Computed values

At the DFT-HSE06 level, Li2CuPO4 (Pmn21) shows a calculated lowest direct bandgap of 3.87 eV, a volumetric mass density of 3.52 g/cm3 and an energy relative to the most stable decomposition products of 34 meV per atom.

Experiment gives In2Se3 (R3m) a band gap of 1.25 eV (alpha (3R), rhombohedral layered, 300 K, scanning tunnelling spectroscopy). At the r²SCAN+rVV10 level, In2Se3 (indium selenide) (R3m, rhombohedral) shows a calculated lowest direct bandgap of 1.13 eV.

As measured, CaCN2 (R-3m) has a density of 2.29 g/cm³ (given as specific gravity). At the DFT-HSE06 level, CaCN2 (R-3m, rhombohedral) shows a calculated lowest direct bandgap of 5.59 eV, a volumetric mass density of 2.28 g/cm3 and an energy relative to the most stable decomposition products of -430 meV per atom.

At the DFT-HSE06 level, Si2Se3S (I2_12_12_1, orthorhombic) shows a calculated lowest direct bandgap of 2.82 eV.

Experimentally, MgSe (zincblende, F-43m) has a band gap of 4.0 eV. According to r²SCAN+rVV10, rock-salt MgSe (Fm-3m) has a calculated lowest direct bandgap of 3.47 eV.

At the DFT-HSE06 level, PbHg3In2Te8 (lead mercury indium telluride) (P-4, tetragonal) shows a calculated lowest direct bandgap of 0.24 eV.

At the DFT-HSE06 level, Zn5NiS5 (zinc nickel sulfide) (I-4, tetragonal) shows a calculated lowest direct bandgap of 1.42 eV, a volumetric mass density of 4.49 g/cm3 and an energy relative to the most stable decomposition products of 184 meV per atom.

According to DFT-HSE06, Li2HfN2 (lithium hafnium nitride) (P-3m1, trigonal) has a calculated lowest direct bandgap of 3.85 eV and a calculated fundamental gap including spin–orbit effects of 2.89 eV.

At the DFT-HSE06 level, Ba3Cu2O5 (barium copper oxide) (Immm, orthorhombic) shows a calculated lowest direct bandgap of 2.78 eV.

According to DFT-HSE06, RaHfSe3 (Pnma) has a calculated lowest direct bandgap of 1.26 eV and a calculated fundamental gap including spin–orbit effects of 1.16 eV.

At the DFT-HSE06 level, LuLaCaO2F4 (P3m1, trigonal) shows a calculated lowest direct bandgap of 6.27 eV.

At the HSEsol level, Al2SbAs (Pmn2_1, orthorhombic) shows a calculated lowest direct bandgap of 1.31 eV, a calculated fundamental gap including spin–orbit effects of 1.22 eV, a volumetric mass density of 4.08 g/cm3 and an energy relative to the most stable decomposition products of 37 meV per atom.

Experimentally, TaSeS (1T, P-3m1) has a band gap of 0 eV (a metal, no gap). At the r²SCAN+rVV10 level, TaSeS (Pnma, orthorhombic) shows a calculated lowest direct bandgap of 0.23 eV and a calculated fundamental gap including spin–orbit effects of 0.00 eV.

At the DFT-HSE06 level, LiYH4 (lithium yttrium hydride) (I4_1/a, tetragonal) shows a calculated lowest direct bandgap of 3.81 eV and a calculated fundamental gap including spin–orbit effects of 3.63 eV.

In experiments on VTmO4 (I41/amd), the band gap is 3.7 eV (optical measurement). At the DFT-HSE06 level, zircon-type VTmO4 (remark: 4f levels left out) shows a calculated lowest direct bandgap of 4.47 eV.

Measurements on Ga0.5In0.5As (alloy, F-43m) find a band gap of 0.72 eV (polycrystal, 300 K, direct, n = 5e16 to 2.5e18 cm-3, photoconductivity). At the DFT-r2SCAN level, InGaAs2 (indium gallium arsenide) (Pna2_1, orthorhombic) shows a calculated lowest direct bandgap of 0.49 eV.

According to DFT-HSE06, LaAgAlTaO6 (P4/nmm) has a calculated lowest direct bandgap of 4.63 eV.

At the DFT-HSE06 level, AgAl5S8 (Pmma) shows a calculated lowest direct bandgap of 2.58 eV and a calculated fundamental gap including spin–orbit effects of 2.48 eV.

In experiments on BaNb2O6 (C2221), the band gap is 3.77 eV (powder, diffuse reflectance). In experiments on BaNb2O6 (orthorhombic), the density is 5.44 g/cm³ (298 K). At the DFT-HSE06 level, BaNb2O6 (barium niobium oxide) (Fddd, orthorhombic) shows a calculated lowest direct bandgap of 5.02 eV, a calculated fundamental gap including spin–orbit effects of 4.87 eV, a volumetric mass density of 5.10 g/cm3 and an energy relative to the most stable decomposition products of 43 meV per atom.

At the DFT-HSE06 level, RbSr2Y2Ge2O12As (I4_1/acd, tetragonal) shows a calculated lowest direct bandgap of 4.92 eV, a calculated fundamental gap including spin–orbit effects of 4.91 eV, a volumetric mass density of 4.85 g/cm3 and an energy relative to the most stable decomposition products of 40 meV per atom.

At the PBE0 level, Be2Au4O8H3F3 (P2_1/m, monoclinic) shows a calculated lowest direct bandgap of 3.76 eV, a calculated fundamental gap including spin–orbit effects of 3.81 eV, a volumetric mass density of 7.53 g/cm3 and an energy relative to the most stable decomposition products of 77 meV per atom.

According to DFT-HSE06, ZnNa2GeS4 (Pc, monoclinic) has a calculated lowest direct bandgap of 3.72 eV and a calculated fundamental gap including spin–orbit effects of 3.71 eV.

At the DFT-r2SCAN level, BaVO2(AsO4) (P21/c) shows a calculated lowest direct bandgap of 3.06 eV.

In experiments on InSe (rhombohedral, R3m), the smallest direct gap is 1.35 eV. In experiments on InSe (γ, R3m), the band gap is 1.25 eV (single crystal, 298 K, PL peak energy, exfoliated multilayer flake about 20 nm thick, photoluminescence). According to DFT-HSE06, InSe (indium selenide) (C2/m, monoclinic) has a calculated lowest direct bandgap of 1.82 eV and a calculated fundamental gap including spin–orbit effects of 1.75 eV.